Calculated properties

Compound & Symmetry & Case & Method & Remark & Calculated bandgap [eV] & lab value \\
\hline
Ce$_2$AsCl$_2$I & P4mm & +2% uniaxial strain parallel to [001] & DFT-PBEsol & - & 0.00 & - \\
Mo$_2$Sr$_2$CP$_2$ & C2/m & biaxial ε$_∥$ = +1%, (100) plane & MGGAC & - & 0.00 & - \\
WLi$_2$F$_6$ & P$\bar{3}$1m & 67% unlike-species pairs, P$\bar{3}$1m ordering & DFT-PBEsol & - & 0.00 & - \\
TaBiBa$_2$O$_6$ & C2/m & - & DFT-HSE06 & - & 3.53 & TaBiBa2O6 (R-3): band gap = 3.2 eV (film, 40 nm, optical absorption) \\
scandium digermanide & Cmcm & biaxial ε$_∥$ = -1.6%, (001) plane & rev-vdW-DF2 & - & 0.00 & unstrained ScGe2 (Cmcm): band gap = 0 eV (a metal, no gap) \\
Ni$_3$Pt$_3$FeMn & C2/m & - & DFT-HSE06 & - & 0.00 & - \\
Sn3Te4 & P21/c & - & DFT (LDA) & - & 0.00 & - \\
Al$_4$AgMgBa$_2$ & C2/m & -0.8% uniaxial strain parallel to [010] & DFT-HSE06 & - & 0.00 & - \\
Ga$_2$Si$_2$S$_7$ & C2/m & - & DFT-HSE06 & - & 2.09 & - \\
tetradymite-type Bi2Te2Se & R-3m & +3% uniaxial strain along [11-20] & DFT (LDA) & doubtful: the gap is so narrow that the bands may be crossed or inverted & 0.03 & unstrained Bi2Te2Se (kawazulite, rhombohedral tetradymite-type, R-3m): band gap = 0.3 eV (single crystal, 295 K, infrared reflectance with Kramers-Kronig analysis) \\
Cd2Al2SiGeO8F2 & C2 & -0.8% [010] uniaxial strain & DFT-PBEsol & - & 2.68 & - \\
Cu2SiSe3 & Cc & +4.5% biaxial strain in the (100) plane, other dimensions held & DFT-PBEsol & doubtful: the gap is so narrow that the bands may be crossed or inverted & 0.08 & - \\